Simulation summary

HSE06@PBE run on GeCP2H5I3 [Amm2], on the lattice of SnCP2H5I3 finished: calculated minimum direct band gap = 2.007 eV
PBE run on Ba3SrZr2O8 [Amm2, orthorhombic], +1.5% uniaxial strain along [001] finished: calculated minimum direct band gap = 3.133 eV
HSE06 run on HgZnTe2 [P3m1] finished: calculated minimum direct band gap = 0.533 eV
HSE06 run on spinel CdAl2S4 finished: calculated minimum direct band gap = 3.555 eV; vs observed: CdAl2S4 (I-4): band gap = 3.94 eV (single crystal, 85 K, transmittance and reflectance)
MS2 run on SrZrO3 [Imma, orthorhombic] finished: calculated minimum direct band gap = 3.971 eV
HSE06@PBE run on thortveitite-type Cd2As2O7, +1.5% biaxial strain in the (001) plane, other dimensions held finished: calculated minimum direct band gap = 3.466 eV
vdW-DF-cx run on Ba3GeO5 [I4/mcm, tetragonal] finished: calculated minimum direct band gap = 3.091 eV
GFN1-xTB (tight binding) run on AlB7N8 [Pmm2, orthorhombic] (remark: doubtful: it relaxed to a cell whose proportions differ from the given one's by over 8%) finished: calculated minimum direct band gap = 1.928 eV
HSE06@PBE run on ZrWO5 [Pm, monoclinic], -4.5% biaxial strain in the (100) plane, other dimensions held finished: calculated minimum direct band gap = 4.365 eV
PBE run on orthorhombic tridymite (SiO2) [C2221, orthorhombic], -1.6% biaxial strain in the (100) plane finished: calculated minimum direct band gap = 6.354 eV; vs observed: unstrained SiO2 (P42/mnm): optical gap = 8.75 eV (single crystal, 290 K, optical absorption threshold)
B3LYP run on In3GaTe2Se2 [P3m1], -3.6% biaxial strain in the (0001) plane finished: calculated minimum direct band gap = 1.249 eV
HSE06@PBE run on HfSn2S6 [C2/m], at 1.5 GPa finished: calculated minimum direct band gap = 1.634 eV